Formula	Space group	Case	Functional	Remark	Result	measured
trigonal HfTa3C2As2	No. 156	neutral C vacancy (next to 6 Ta), 32-atom supercell	r²SCAN	-	DOS near E_F (about ±0.4 eV) 0.305 states/eV per atom	-
orthorhombic AlGaO2	No. 44	-	r²SCAN	-	modulus of rigidity (Hill average) 49.47 GPa; modulus of elasticity (Hill average) 129.9 GPa; Poisson's ratio (Hill) 0.313; aggregate compressional wave velocity V_P 6.666 km/s; speed of sound (shear waves, polycrystal) 3.480 km/s; Θ_D (elastic) 492.0 K	-
trigonal La6RhSn2	No. 157	neutral La vacancy (12-fold site), supercell size: 27 atoms, reference: pure elements	HSE	doubtful: it includes the strain energy of another functional's geometry	energy of formation 1.0 eV	-
monoclinic CaV2O6	No. 12	-	r²SCAN	-	unit-cell parameter a 10.13 Å; b-axis lattice constant 3.636 Å; c lattice constant 7.130 Å	a = 10.049, b = 3.671, c = 7.033 Å (powder XRD, on the paper's own axes)
chalcopyrite AgAlTe2	-	As replacing Ag, on 1 of 8 sublattice sites	MACE-MPA-0 (machine-learned potential)	-	energy of substitution 1.8 eV	-
(110)-oriented monoclinic Lu2Zr2O7 surface	No. 12	10.9 Å thick film	HISS	-	IP 8.2 eV	-
HgZn4SeTe4	R3m	(11-20) surface, 8.6 Å film	r²SCAN	-	IP 5.5 eV	-
CsPbSe3	P-1	-	PET-OMAD-S (machine-learned potential)	-	E_f -0.5 eV atom⁻¹	-
monoclinic Cs4PdPtTe4	No. 12	-	HSE	-	V/N 39 Å³/atom	-
(110)-oriented tetragonal LiAlSe2 surface	No. 122	6.2 Å thick film	HSE	-	surface energy 0.5 J/m^2	-
orthorhombic RhPd14Ag	No. 38	-	optPBE-vdW	-	DOS near E_F (about ±0.4 eV) 1.699 states/eV per atom; highest spin moment of any atom 0.000 μ_B	-
(110)-oriented tetragonal V3Al surface	No. 123	8.6 Å thick film	PET-OMat-S (machine-learned potential)	-	surface energy 2.3 J/m^2	-
monoclinic IrPd3Ni4Si8	No. 8	neutral C interstitial, 32-atom supercell	r²SCAN	-	displacement d_max of the most displaced host atom 0.259 Å	-
SrTiO3	R-3	(10-11) surface, 17.8 Å film	GGA-PBEsol	-	surface energy 0.7 J/m^2	-
thoreaulite (Ta2SnO6)	-	Sc replacing Ta, on 1 of 8 sublattice sites	GGA-PBEsol	-	calculated max. energy gap near E_F 0.951 eV; calculated HOMO-LUMO gap 0.951 eV	-
RbNaMgO2	-	(001) film, about 9 Å thick (on the ordered crystal's own axes), with Cs for the outermost Rb	r²SCAN	-	calculated lowest direct bandgap 2.016 eV	-
HfTiSe2Te2	Cm	sheet, 3 layers	r²SCAN+D3(BJ)	-	WF 5.1 eV	-
In3GaSe3S	Pm	sheet, 1 layer	r²SCAN+D4	-	electron effective mass 0.20 m_e	-
tetragonal VPd5As	No. 123	P replacing As, on 1 of 4 sublattice sites	PBEsol+DMFT	-	largest long-lived d-shell local moment in the paramagnetic state 2.348 μ_B; largest instantaneous d-electron local moment 2.748 μ_B	-
orthorhombic Ba2Au4Sn3Sb	No. 21	In replacing Au (site 1 of 3), on 1 of 12 sublattice sites	GAM	-	DOS near E_F (about ±0.4 eV) 0.413 states/eV per atom	-
orthorhombic Ti6Co5Cu	No. 71	Pt replacing Co (site 2 of 3), on 1 of 10 sublattice sites	MACE-MPA-0 (machine-learned potential)	-	energy of substitution -0.8 eV	-
tetragonal HoAu2	No. 139	-	r²SCAN	-	V/N 21 Å³/atom	volume 20.15 Å³/atom (diffraction)
(11-20)-oriented rhombohedral La3ZnN surface	No. 167	3.5 Å thick film	GGA-PBEsol	-	WF 2.7 eV	-
(10-10)-oriented trigonal MnNiSe2 surface	No. 164	12.6 Å thick film	LDA	doubtful: it includes the strain energy of another functional's geometry	surface energy 0.6 J/m^2	-
(100)-oriented tetragonal BaMnP surface	No. 129	3.8 Å thick film	HSE03	doubtful	WF 3.2 eV	-
monoclinic CdZn2HgSe3Te	No. 8	-	PET-OMAD-S (machine-learned potential)	-	speed of sound (shear waves, polycrystal) 1.754 km/s; Θ_D (elastic) 196.2 K	-
LaY4Au5	-	(110) film, slab thickness of about 10 Å	MS0	doubtful	DOS near E_F (about ±0.2 eV) 0.820 states/eV per atom	-
trigonal MgCd7O8	No. 156	Cu replacing Cd (site 1 of 3), doped with 7.14% copper	GGA-PBEsol	-	cell spin magnetic moment 1.062 μ_B; highest spin moment of any atom 0.600 μ_B	-
Mn3Ge2	R-3m	(10-11) surface, 4.2 Å film	PET-OMat-S (machine-learned potential)	-	surface energy 1.4 J/m^2	-
cubic WMo	No. 227	-	HSE	-	calculated band gap 0.0 eV	-
tetragonal Zr3Pd5	No. 123	neutral Pd vacancy (site 1 of 3), 32-atom supercell, Zr-rich conditions	r²SCAN	-	energy of formation 1.2 eV	-
triclinic InGa2As3	No. 1	Sn replacing In, on 1 of 6 sublattice sites	MS-B86bl	doubtful: it includes the strain energy of another functional's geometry	energy of substitution 0.6 eV	-